MgBa2H6 in P-3m1, No. 164 | HSE06 | theoretical min. direct gap 3.98 eV | bandgap calculated with spin–orbit coupling (SOC) 3.89 eV | density ρ 4.02 g/cm^3 | E_compound − E_competing phases -21 meV/atom
LiGaSe2 in I-42d | HSE06 | theoretical min. direct gap 3.24 eV | bandgap calculated with spin–orbit coupling (SOC) 3.14 eV; vs measured: band gap = 3.4 eV (powder, optical band gap)
LuLi3O3 in R-3, No. 148 | HSE06 | theoretical min. direct gap 6.29 eV | bandgap calculated with spin–orbit coupling (SOC) 6.26 eV | density ρ 5.51 g/cm^3 | E_compound − E_competing phases 39 meV/atom
CdNdKTe3 in Cmcm, No. 63 | HSE06+D3 (remark: 4f levels left out) | theoretical min. direct gap 2.08 eV | bandgap calculated with spin–orbit coupling (SOC) 1.63 eV
MoTaCa2O6 in P21/m, No. 11 | r2SCAN+U | theoretical min. direct gap 2.44 eV | bandgap calculated with spin–orbit coupling (SOC) 2.26 eV
ZnC4H2O4·2H2O in Cc | HSE06 | theoretical min. direct gap 5.02 eV
enargite-type copper selenophosphate | HSE06 | theoretical min. direct gap 1.29 eV | bandgap calculated with spin–orbit coupling (SOC) 1.25 eV | density ρ 5.36 g/cm^3 | E_compound − E_competing phases -65 meV/atom; vs measured: optical gap = 1.4 eV (at room temperature, by diffuse reflectance, on a powder), band gap = 1.35 eV (optical band gap)
Lu2CaSe4 in Pnma, No. 62 | HSE06 | theoretical min. direct gap 1.99 eV | bandgap calculated with spin–orbit coupling (SOC) 1.90 eV
MgPSe2S in C2/m, No. 12 | HSE06+D3 | theoretical min. direct gap 3.10 eV | bandgap calculated with spin–orbit coupling (SOC) 3.06 eV | density ρ 3.76 g/cm^3 | E_compound − E_competing phases 4 meV/atom
ZnCd4Se5 in R3m, No. 160 | HSE06 | theoretical min. direct gap 1.57 eV | bandgap calculated with spin–orbit coupling (SOC) 1.43 eV
Cs2GeTe4 in Pnma | HSE06 | theoretical min. direct gap 1.03 eV
GaCd2LiS4 in I-42m, No. 121 | HSE06 | theoretical min. direct gap 3.07 eV